| Compound | Space group | Case | measured | Theory | Remark | Calculated bandgap [eV] |
|---|---|---|---|---|---|---|
| ordered Zr0.5Ti0.5O2(001) slab | P21 | 5.1 Å slab | bulk Zr0.5Ti0.5O2 (alloy, Pbcn): band gap = 3.65 eV (diffuse reflectance at room temperature) | HSE | - | 4.16 |
| SnPt2S2Se4 | C2/m | - | - | HSE06+D3 | - | 1.21 |
| TiRuRhZn(110) slab | F-43m | 10.6 Å slab | - | r²SCAN+SOC | - | 0.00 |
| Co3NiCu3 | R3m | (11-20) surface, 3.7 Å film | - | r²SCAN | - | 0.00 |
| LaIrCoO6 | P312 | - | - | HSE | doubtful | 1.20 |
| LaRhSi2 | P21/m | - | LaRhSi2 (oC16 (CeNiSi2 type), Cmcm): band gap = 0 eV (a metal, no gap) | HSE | - | 0.00 |
| Nb2Mo2WAl | Cm | - | - | HSE | - | 0.00 |
| barium metatantalate | P-31m | - | BaTa2O6 (orthorhombic): band gap = 4.1 eV | GGA-PBEsol | - | 4.25 |
| U2SiGeO8 | I-4 | - | - | HISS | doubtful | 0.00 |
| Sc4Cu2ZnAl(11-20) slab | R-3m | 4.6 Å slab | - | HSE | - | 0.00 |
| Mg2HgZnSe4 | Cm | - | - | evGW0@PBEsol | - | 1.33 |
| alpha-Ta2C | P-3m1 | - | band gap = 0 eV (a metal, no gap) | r²SCAN | - | 0.00 |
| NbPd2 | Immm | - | - | HSE03 | - | 0.00 |
| TiTaMo2(010) slab | Cmcm | 8.9 Å slab | - | HSE03 | - | 0.00 |
| Al5S8 | F-43m | (001) surface, 4.9 Å film | - | GGA-PBEsol | - | 0.00 |
| BeHg3S4 | I-42m | - | - | WC | - | 0.37 |
| SnTeS4 | Pmn21 | two-dimensional crystal, 3 layers thick | - | HSE06+D3(BJ) | - | 1.34 |
| Ta2Ru3IrAl2 | P4mm | (110) surface, 6.5 Å film | - | HISS | - | 0.00 |
| ScSe2(001) slab | C2/m | 5.2 Å slab | - | HSE | - | 2.05 |
| CuSn4(100) slab | P4/nbm | 9.4 Å slab | - | HSEsol+SOC | - | 0.00 |
| LaYO3 | P6/mmm | (10-11) surface, 12.1 Å film | - | HSE12 | - | 3.96 |
| Au3Al2(0001) slab | R-3m | 10.3 Å slab | - | HSE | - | 0.00 |
| Y6LaSbO12 | R-3 | - | - | LAK | - | 2.75 |
| Rb2MnI6 | Fm-3m | - | - | HISS | - | 0.00 |